Calculated properties

Q: What does hybrid DFT (HSE06) give for BaHo2ZnO5 in Pnma (remark: of the electrons alone, at long wavelengths)?
A: The n is 2.00 and the birefringence Δn is 0.0164.

Q: What does r²SCAN+D4 give for CsTa₃O₆(SeO₃)₂ in P3̄m1, No. 164?
A: The mean atomic volume is 15.6 Å³/atom.
In the lab, it shows a volume of 15.47 Å³/atom (293 K, diffraction).

Task: estimate the rVV10 result for rock-salt thorium mononitride in Fm3̄m, No. 225.
Answer: formation energy from the elements -1.63 eV atom⁻¹
When ThN (Fm-3m) is measured, the formation enthalpy is -391.2 kJ/mol (298 K).

Task: estimate the vdW-DF-cx result for c-boron phosphide.
Answer: compressional wave velocity vp 11.3 km s⁻¹, shear-wave speed 7.36 km s⁻¹ and Debye temperature 1055 K
In the lab, it shows a Debye temperature of 985 K.